* (001) cubic RuFe surface (Fd$\bar{3}$m, cubic), 7.3 Å thick: optB88-vdW (remark: not the ground state) surface energy 2.88 J/m2
* monoclinic ReMoSe$_4$ (Cm, monoclinic): rev-vdW-DF2 density of states within about 0.2 eV of the Fermi level 0.434 states/eV per atom
* (10$\bar{1}$0) trigonal RuRe surface (P$\bar{3}$m1, trigonal), 7.1 Å thick: DFT-PBEsol calculated band gap 0.00 eV
* WMo3N4 (P-3m1), Ta substituting for W, 1 in 4: DFT-PBEsol density of states within about 0.4 eV of the Fermi level 0.373 states/eV per atom
* CuPt-ordered AlGaAs$_2$ (R3m, rhombohedral), Zn$_\text{Ga}$ center, 1/7 substitution: DFT-PBE substitution energy 0.84 eV
* (11$\bar{2}$0) rhombohedral GaInAsSb surface (R3m, rhombohedral), 8.5 Å thick: DFT-r2SCAN electron affinity 3.90 eV
* monoclinic Ga$_2$PAs (Cm, monoclinic): PBE+D3(BJ) calculated widest gap near the Fermi level 1.155 eV, calculated gap between filled and empty levels 1.155 eV; vs experiment: GaP0.5As0.5 (alloy, F-43m): band gap 2.05 eV
* orthorhombic SnNiAg$_2$ (Pmn2$_1$, orthorhombic): DFT-r2SCAN energy of formation 0.10 eV/atom
* Sr2CuO3 (Immm), (001) surface, 12.7 Å film: DFT-PBE work function 2.24 eV
* rhombohedral SnSi$_3$ (R3, rhombohedral): DFT-PBE calculated widest gap near the Fermi level 0.314 eV, calculated gap between filled and empty levels 0.314 eV
* trigonal GeSi$_3$ (P3m1, trigonal), neutral Ge$_\text{i}$ center, supercell size: 36 atoms, chemical potential limit: Ge-rich: DFT-PBE defect formation energy 3.44 eV
* (100) monoclinic SiGe surface (C2/m, monoclinic), H-terminated 11.9 Å slab: PBE0@PBE electron affinity 2.90 eV
* γ-TiCu (P4/nmm): PET-OMAD-S (machine-learned potential) energy of formation -0.16 eV/atom; vs experiment: formation enthalpy -0.0995 eV/atom (powder, high-temperature calorimetry)
* hexagonal Ag2O (P-3m1), (10-10) surface, 11.1 Å film: MACE-MPA-0 (machine-learned potential) surface energy 0.80 J/m2
* YIrCoSi2 (I-4m2): PET-OMat-S (machine-learned potential) energy of formation -0.96 eV/atom
* (10$\bar{1}$0) trigonal Sn$_4$CuAu$_3$ surface (P$\bar{3}$m1, trigonal), 11.1 Å thick: MACE-MPA-0 (machine-learned potential) surface energy 0.51 J/m2